Compound; Space group; Case; measured; Functional; Remark; Computed band gap [eV]
ScV4Ru5(110); P4/mmm; slab thickness = 4.2 Å; -; HISS; -; 0.00
La3Pt3Ni; Imm2; -; -; HSE06; -; 0.00
BaCd; Pmma; -; -; HSE06; -; 0.00
Ce2Cu2In; P4/mbm; -; -; HSE12s; -; 0.00
TiNb3(110); Fm-3m; slab thickness = 18.4 Å; -; rev-vdW-DF2; -; 0.00
Fe3Pt4Ni2; C2/m; (100) surface, 7.8 Å film; -; r²SCAN; -; 0.00
BiPS; P1; -; -; evGW@r²SCAN; doubtful: the cells may differ in a second way, such as a distortion that only some of them made, so their differences needn't come from the stated change; 0.81
Sc2Pd2Sn(100); P4/mbm; slab thickness = 3.7 Å; -; r²SCAN; -; 0.00
TiCo2Se3; P21/m; -; -; PBEsol+DMFT; -; 0.00
Mg3Pd2Ag3; P-62m; (10-10) surface, 18.8 Å film; -; r²SCAN+SOC; -; 0.00
BaSrCuO3; C2/c; -; -; r²SCAN; doubtful: a missing or small moment may come from starting with too little spin, or none; 0.00
SrMg2As2(10-11); P-3m1; slab thickness = 10.1 Å; -; HISS; -; 2.40
SrSbAsO6; P312; (11-20) surface, 5.1 Å film; -; r²SCAN+rVV10; -; 3.34
TaPt; P4/nmm; (110) surface, 9.4 Å film; bulk TaPt (phase not stated): band gap 0 eV (a metal, no gap); HSE12s; -; 0.00
fcc palladium; -; -; band gap 0 eV (a metal, no gap); r²SCAN+SOC; -; 0.00
PtAg3; C2/m; (010) surface, 7.1 Å film; -; r²SCAN; -; 0.00
Ni2PtF8; C2/m; (001) surface, 4.2 Å film; -; HSE06; not the ground state; 4.07
Sc4Co2Au(0001); R-3m; slab thickness = 7.1 Å; -; HSE06; -; 0.00
VSn2(0001); P6422; slab thickness = 7.3 Å; -; HSEsol; -; 0.00
RhNi2Te6(11-20); P-31m; slab thickness = 10.1 Å; -; HSE06; -; 0.00
wurtzite manganese selenide; -; -; MnSe (P63mc): band gap 3.5 eV (nanostructure, optical gap); r²SCAN; not the ground state; 0.97
Rb2CdSnTe4(100); I-42m; slab thickness = 8.8 Å; -; HISS; -; 2.42
Ta7Mo(100); I4/mmm; slab thickness = 9.2 Å; -; PBEsol; -; 0.00
RuSeTe; P213; -; -; PBEsol; -; 0.19